First-principles data

We ran MS-PBEl on BaSrZnO₂Br₂ (space group Cm, no. 8) and found that its electron band mass is 0.42 mₑ.
When ThOsH₆ (thorium osmium hydride) (space group R3̄m, no. 166) is calculated with SevenNet-l3i5 (machine-learned potential), the mean atomic volume is 9 Å³/atom.
When Cd2SnS3 (space group P-3m1) is calculated with PET-OMAD-S (machine-learned potential), the second-order elastic constant C44 is 33.52 GPa, the Hill-averaged Poisson ratio is 0.321, the polycrystalline longitudinal sound velocity is 4.319 km s⁻¹, the transverse elastic wave velocity in the polycrystal is 2.220 km s⁻¹ and the Debye temperature Θ_D from the average sound velocity is 268.5 K.
We ran HSE on Co₂VSi₃ (cobalt vanadium silicide) (space group P4̄m2, no. 115) and found that its bulk elastic modulus is 205 GPa.
We ran DFT-LDA on NbSnS₂Se₂ (space group P3̄m1, no. 164) ((0001)-plane biaxial strain: -1.2%) and found that its mean atomic volume is 21 Å³/atom.
We ran OFR2 on the Pd-Pt-Bi compound PdPt₂Bi₂ (space group R3̄m, no. 166) ((0001)-plane biaxial strain: +1%) and found that its mean atomic volume is 21 Å³/atom.
When ZrNi2Si2 (space group Fmmm) is calculated with HISS, the mean atomic volume is 13 Å³/atom. Experimentally, ZrNi2Si2 (I4/mmm) has a volume of 13.61 Å³/atom (diffraction).
When Sc₃SnO (scandium tin oxide) (space group Pm3̄m, no. 221) is calculated with r²SCAN, the mean atomic volume is 17 Å³/atom.
We ran r²SCAN on Ca₄MgSe₅ (calcium magnesium selenide) (space group R3̄m, no. 166) and found that its lowest optical phonon frequency at Γ (imaginary shown as negative) is 58.79 cm-1, its average lattice thermal conductivity at room temperature is 5.751 W/m-K, its lattice thermal conductivity κ_⊥ (normal to c) at room temperature is 5.423 W/m-K, its phonon thermal conductivity along the c-axis at room temperature is 6.407 W/m-K and its direction-averaged lattice contribution to the thermal conductivity at room temperature with every element isotopically pure is 6.050 W/m-K.
When ZrAgPdAu (space group Pmmm) is calculated with DFT-LDA, the mean atomic volume is 17 Å³/atom.
We ran HSE06+BSE on BN (space group P-6m2) and found that its E_b (lowest direct exciton) is 0.654 eV, its optical gap (lowest bright exciton) is 5.117 eV and its 589 nm refractive index with excitonic contributions included is 2.185. Measurements on BN (hexagonal, P63/mmc) find an exciton binding energy of 150 meV (approximate). Measurements on BN (zincblende, F-43m) find a refractive index of 2.1 (300 K).
We ran GGA-PBEsol on ordered TiSi₀.₇₅Ge₀.₂₅ (space group Cmmm, no. 65) and found that its lowest optical phonon frequency at Γ (imaginary shown as negative) is 109.0 cm-1.
We ran WC on the Ni-Pt-Zn compound NiPt₂Zn (space group P4/mmm, no. 123) and found that its magnetic moment is 0.0 μB/atom.
When Ni2CuZn (space group C2/m) (on the lattice of Ir2CuZn) is calculated with GGA-PBEsol, the calculated E_g is 0.0 eV.
When the Be-Cd-Pb-Bi compound BeCdPb₂Bi₄ (space group I4̄, no. 82) is calculated with r²SCAN, the lowest optical phonon frequency at Γ (imaginary shown as negative) is 24.12 cm-1.
When RbTlPb2Cl6 (space group R3) is calculated with HSE (remark: without LO-TO splitting), the top zone-centre optical mode is 234 cm-1.